compound	space group	case	functional	remark	result	expt.
CaIn2S3O	#8	fixed CaBi2S3O cell	DFT (r2SCAN)	-	theoretical min. direct gap 1.577 eV	-
Rh3Zn2Sb	#164	uniaxial strain ε = +2% along [11-20]	DFT (r2SCAN)	without LO-TO splitting	maximum zone-center phonon frequency (no LO-TO splitting) 205 cm⁻¹	-
rhombohedral perovskite PrAlO3	-	-	DFT-PBEsol	-	mass density 6.841 g/cm³; nearest-neighbor distance averaged over all atoms 1.991 Å; lattice parameter a 5.304 Å; c-axis lattice parameter 12.90 Å; average bond length from Al to its 6 closest atoms 1.888 Å	a = 5.35, c = 13.047 Å (diffraction)
A7 Sb	-	+0.5% equibiaxial strain in (11-20)	DFT (LDA)	without LO-TO splitting	maximum zone-center phonon frequency (no LO-TO splitting) 150 cm⁻¹	unstrained Sb (rhombohedral beta-antimony, R-3m): highest zone-centre phonon = 150.1 cm⁻¹ (Raman microscopy)
Pb2CdSnTe4	R3m	-	HISS	-	average electron effective mass 0.15 m_e	-
CsRbAlGaS4	C2	-	r2SCAN+SOC	-	enthalpy of formation -1.40 eV/atom	-
Al2B4AsP3Sb2	#8	-	hybrid DFT (HSE06)	-	mass density 4.138 g/cm³; nearest-neighbor distance averaged over all atoms 2.122 Å; lattice parameter a 19.07 Å; unit-cell parameter b 3.616 Å; c-axis lattice parameter 6.266 Å; lattice parameter β (conventional cell) 109.2 degrees	-
LiSr2AsO	#123	-	SevenNet-0+D3(BJ) (machine-learned potential)	without LO-TO splitting	maximum zone-center phonon frequency (no LO-TO splitting) 343 cm⁻¹	-
SrVNO2	Ima2	-	PET-OMAD-S (machine-learned potential)	-	bulk elastic modulus 117 GPa	-
SnSTe	#156	-	r2SCAN+D3(BJ)	-	average DOS within approximately ±0.2 eV of the Fermi level 0.223 states/eV per atom	-
MoGaOI4	#5	-	DFT (LDA)	-	magnetization M 0.13 Bohr magnetons per atom	-
TiNi2Cu	#119	-	DFT (r2SCAN)	doubtful	Drude plasma energy ħω_p along the c axis 3.571 eV	-
Zr2InMg	#123	fixed Zr2InAl cell	r2SCAN+SOC	-	average DOS within approximately ±0.2 eV of the Fermi level 0.794 states/eV per atom; mean Fermi velocity ⟨vF⟩ 3.442 10⁵ m/s	-
TaNbC	#157	-	DFT (r2SCAN)	-	lattice parameter a 5.417 Å; c-axis lattice parameter 4.928 Å; mass density 11.37 g/cm³; nearest-neighbor distance averaged over all atoms 2.181 Å	-
HgZn2SeTe2	Imm2	-0.5% uniaxial strain along [010]	Stillinger-Weber (force field)	-	strain energy 0.121 meV per atom; longitudinal stress in uniaxial tension (+) or compression (−) -0.274 GPa	-
Hf3CuZn2	#123	-	DFT (r2SCAN)	-	theoretical VBM–CBM gap 0.00 eV	-
Cs5ClI4	#71	-	DFT-PBEsol	-	bulk elastic modulus 10 GPa	-
PdZn2	P-3m1	-	vdW-DF3-opt2	-	enthalpy of formation -0.27 eV/atom	-
MgSnAsP	I212121	on the lattice of MgGeAsP	DD-RSH-CAM	-	theoretical VBM–CBM gap 1.80 eV	-
RbAsS2	#9	-1% equibiaxial strain in (010)	SevenNet-0 (machine-learned potential)	-	V/N 34.5 Å³ per atom	-
Zn2STe	P3m1	-2.4% biaxial strain in the (11-20) plane	Stillinger-Weber (force field)	-	strain energy 12.95 meV per atom; average in-plane normal stress (+ tensile, − compressive) -3.575 GPa	-
MnCoIrSn	#47	-	PBEsol+SOC	-	theoretical VBM–CBM gap 0.00 eV	-
Ti4WZn3	#123	-	DFT (r2SCAN)	-	enthalpy of formation -0.19 eV/atom	-
Ti2SSe2Te	#156	-	rVV10	-	lowest zone-center optical phonon frequency (negative if imaginary) 27.12 cm⁻¹	-
YZn3InO6	#160	fixed ScZn3InO6 cell	PBE0	-	theoretical VBM–CBM gap 2.73 eV	-
CuZnSn2O6	#146	-	AM05	-	average DOS within approximately ±0.2 eV of the Fermi level 0.409 states/eV per atom; spin polarization near the Fermi level -99.84 %; largest single-site spin moment (m_max) 0.618 μB	-
B2 RhAl	-	uniaxial strain ε = -2% along [110]	DFT-PBEsol	without LO-TO splitting	maximum zone-center phonon frequency (no LO-TO splitting) 309 cm⁻¹	-
CH4	#217	under an applied pressure of 0.5 GPa	HSE06+D3	-	theoretical min. direct gap 9.592 eV	-
W2N	#194	+0.8% equibiaxial strain in (0001)	hybrid DFT (HSE06)	-	lowest zone-center optical phonon frequency (negative if imaginary) 41.97 cm⁻¹	-
Ti2NbC2Si	P-6m2	-	DFT (r2SCAN)	-	enthalpy of formation -0.87 eV/atom	-
CaBeZnTe3	#156	-	DFT (LDA)	-	average electron effective mass 0.13 m_e	-
Sc2RhNi	#123	fixed Sc2RhPd cell	MACE-MPA-0 (machine-learned potential)	-	lowest zone-center optical phonon frequency (negative if imaginary) 98.73 cm⁻¹	-